Computed values

- trirutile nickel tantalate, point defect Ca_Ta, 1 out of 8: r2SCAN-L net spin magnetisation per cell 5 μ_B, largest on-site spin moment 1.285 μ_B
- La2Pt3NiIn2 in P3m1, (11-20) slab, 9.1 Å slab: DFT (r2SCAN) average distance from each atom to its closest neighbor 2.736 Å, distance between the top and bottom atomic planes of the slab 6.959 Å, shortest interatomic distance 2.575 Å
- SrPd2Ge2 in I4/mmm, (100) slab, 8.7 Å slab: DFT (r2SCAN) surface energy 0.99 J/m²
- In3P2As in P63mc: PET-OMat-S (machine-learned potential) E_form -0.22 eV per atom
- MgNi2Si2 in I4/mmm, (100) slab, 11.4 Å slab: r2SCAN+rVV10 N(E) within ~0.2 eV of EF 0.434 states/eV per atom
- Pb5Se4Te in Immm: DFT (r2SCAN) calculated lowest direct band-gap energy E_dir 0.634 eV
- Ca2Pt4CuGe3 in P-4m2, neutral Ca vacancy, 30-atom cell, from the pure elements: DFT (PBEsol) formation energy 3.46 eV
- Mo2GaC MAX phase in P63/mmc: DFT (r2SCAN) cell parameter a 3.067 Å, lattice parameter c 13.03 Å [measured: a = 3.01, c = 13.18 Å (powder)]
- L12 titanium trialuminide in Pm-3m, (111) slab, 4.6 Å slab: EAM (force field) surface energy 0.96 J/m²
- Ta5Pd in P4/mmm, (110) slab, 4.6 Å slab: EAM (force field) surface energy 1.83 J/m²
- BaIr2In5 in Immm, (100) slab, 4.3 Å slab: CHGNet 0.3.0 (machine-learned potential) surface energy 0.43 J/m²
- La3NiSn in P63/mmc, (10-10) surface, 12.8 Å film: DFT (PBEsol) surface energy 0.70 J/m²